tetragonal CsAuI₃ perovskite (#139) was studied in r²SCAN, where its lattice constant a equals 8.358 Å and its lattice constant c equals 12.255 Å. Experiment gives it a = 8.284, c = 12.092 Å (297 K, diffraction).
Within r2SCAN+D4, orthorhombic La₂S₃ (#62) is found to have a lattice constant a of 7.596 Å, a lattice constant b of 4.152 Å and a lattice constant c of 15.860 Å. Measurements on it find a = 7.66, b = 4.22, c = 15.95 Å (diffraction, on the paper's own axes).
Within PBE+D3, tetragonal BeSO₄ (#82) is found to have a lattice constant a of 4.482 Å and a lattice constant c of 6.957 Å. As measured, it has a = 4.493, c = 6.894 Å (tetragonal).
Within PBE0, cubic K₂Zn(CN)₄ (#227) is found to have a lattice constant a of 12.627 Å. As measured, it has a = 12.54 Å (spinel).
Within r2SCANh, rhombohedral SbI₃ (#148) is found to have a lattice constant a of 7.618 Å and a lattice constant c of 21.565 Å. Experimentally, SbI3 (R-3) has a = 7.48 Å (BiI3 type).
Within r²SCAN, pyrite-type OsTe₂ is found to have a lattice constant a of 6.465 Å. In the lab, OsTe2 (Pa-3) shows a = 6.397 Å (diffraction).
half-Heusler ErPdBi was studied in B3LYP, where its lattice constant a equals 6.735 Å. When it is measured, a = 6.595 Å (300 K, powder X-ray diffraction).
demicheleite-(Br) (BiSBr) was studied in PBE0, where its lattice constant a equals 8.244 Å, its lattice constant b equals 4.053 Å and its lattice constant c equals 10.866 Å. In experiments on it, a = 8.155, b = 4.064, c = 9.86 Å (powder X-ray diffraction, on the paper's own axes).